PET-OMat-S (machine-learned potential) gives Ga2Cd3ZnSr2Si2 in C2 a bulk modulus of 49 GPa.
DFT-r2SCAN gives Ag4Zn2Si2Se7S in P1 a bulk modulus of 57 GPa.
DFT-r2SCAN predicts that AlGa3As2Sb2 in Pmm2 has a volume of 25.8 Å³/atom.
rVV10 predicts that CdNbBr4 in C2/m (remark: doubtful: it relaxed to a cell whose proportions differ from the given one's by over 8%) has a bulk modulus of 14 GPa.
Experiment gives N2 (Pa-3) at ambient pressure a highest zone-centre phonon of 2328 cm⁻¹ (Raman). HSE06+D3(BJ) gives nitrogen in C2/c (external pressure of 4 GPa) (remark: without LO-TO splitting) a highest zone-center phonon frequency of 2569 cm-1.
DFT-r2SCAN predicts that HfSi5C6 in R3 (+3% biaxial strain in the (0001) plane) has a static dielectric constant of 14.0.
Experimentally, unstrained CdO (rock-salt, Fm-3m) has a density of 8.15 g/cm³. DFT-r2SCAN gives wurtzite cadmium oxide in P6_3mc (ε_[1-100] = +2%, uniaxial) a lattice constant c of 5.552 Å, a density of 6.490 g/cm³, a mean distance to the nearest neighbour of 2.198 Å, a shortest distance from Cd to its first shell of neighbours of 2.198 Å, a longest distance from Cd to its first shell of neighbours of 2.241 Å and a mean transverse strain of -1.104 %.
vdW-DF-C09 predicts that SnNiZr2 in P2_1/m has a density of states within about 0.2 eV of the Fermi level of 0.960 states/eV per atom.
DFT-PBEsol gives Pt4NiPd3Si4 in I-42m a volume of 13.9 Å³/atom.
r2SCAN+rVV10 gives cubic manganese hexafluorozirconate (+1% biaxial (001) strain at constant perpendicular cell length) a computed band gap of 3.48 eV.
HISS+SOC predicts that AgLaMgSi2 in F222 has a density of states within about 0.4 eV of the Fermi level of 0.294 states/eV per atom.
DFT-r2SCAN gives Bi2HgInAs2 in Pm a volume of 27.4 Å³/atom.
RS-DDH gives AlScN2 in P3m1 (ε_biax = -1.6% in the (0001) plane) a computed band gap of 4.37 eV.
In experiments on InN (F-43m), the highest zone-centre phonon is 457 cm⁻¹ (film, Raman scattering). vdW-DF2 predicts that indium nitride in F-43m (ε_biax = +0.8% in the (001) plane) (remark: without LO-TO splitting) has a highest zone-center phonon frequency of 405 cm-1.
When NaAuF4 (I4/mcm) is measured, the volume is 13.90 Å³/atom (diffraction). SevenNet-l3i5 (machine-learned potential) predicts that NaAuF4 in C2/m has a volume of 16.5 Å³/atom.
r2SCAN+D4 predicts that Bi2Zn3Sr3Na3As in Imm2 has a hole mass (harmonic mean over directions) of 0.210 m_e and an energy of mixing from NaSrZnBi and NaSrZnAs in the F-43m structure of -8.087 meV/atom.